How well do first-principles methods describe C10H10Cl4N2Zn (P21/c)?

Volume. Calculations give 12.3 Å³/atom with r²SCAN+D3(BJ)-ATM, 12.3 Å³/atom with rVV10 and 12.2 Å³/atom with r²SCAN+D3(BJ). In the lab it is 12.59 Å³/atom (173 K, diffraction).